[MS-B86bl] TaNbCo3Al3 (P4mm, #99), +1% biaxial strain in the (001) plane: calculated band gap = 0.00 eV
[HSE06 hybrid DFT] PtIr2Ge4 (R-3m, #166): volume = 16.8 Å³/atom
[DFT-LDA] Sr4AuZn3 (Pmm2, #25): density of states within about 0.2 eV of the Fermi level = 0.777 states/eV per atom
[r2SCAN meta-GGA] Pb2CdSnTe4 (R3m, #160): formation energy = -0.42 eV/atom
[HSE06 hybrid DFT] UCu2Si2 (P4/nmm, #129), +3% biaxial strain in the (100) plane, other dimensions held: density of states within about 0.2 eV of the Fermi level = 0.238 states/eV per atom, spin polarisation near the Fermi level = 23.47 %, largest spin moment on one atom = 2.052 μB [expt.: unstrained UCu2Si2 (I4/mmm): ordered moment 2 μB (for U, neutron powder diffraction)]
[DFT-LDA] AgH4WNTe4 (I-4, #82): hole mass (harmonic mean over directions) = 0.528 m_e
[DFT (PBEsol)] CrW3C2N2 (P-6m2) (remark: doubtful: two programs disagree under PBEsol): extinction coefficient at 589 nm = 3.346, extinction coefficient at 193 nm = 2.162
[PET-OMat-S (machine-learned potential)] V2PdSi2 (P4/mbm, #127), -1.5% biaxial strain in the (001) plane: energy relative to the unstrained cell = 4.357 meV/atom, mean in-plane stress, positive in tension = -3.432 GPa
[PBEsol+DMFT] SrFeAl2 (P21/m, #11): largest lasting moment of a d shell in the paramagnet = 1.375 μB, largest instantaneous moment of a d shell = 2.049 μB, mass enhancement of the quasiparticles = 2.456
[DFT (PBEsol)] TaRuCo2 (P4/mmm), -1.2% uniaxial strain along [100]: lowest optical phonon at the zone centre (negative if imaginary) = 140.8 cm⁻¹
[r2SCAN meta-GGA] Ga4Al2AsSb5 (C2, #5), +0.5% biaxial strain in the (001) plane: hole mass (harmonic mean over directions) = 0.112 m_e, energy relative to the unstrained cell = 0.443 meV/atom, mean in-plane stress, positive in tension = 0.547 GPa
[HSE06 hybrid DFT] Ti5Cr3C2N2 (C2), on the lattice of Ti5Mo3C2N2 (remark: doubtful): magnetic moment = 0.35 μB/atom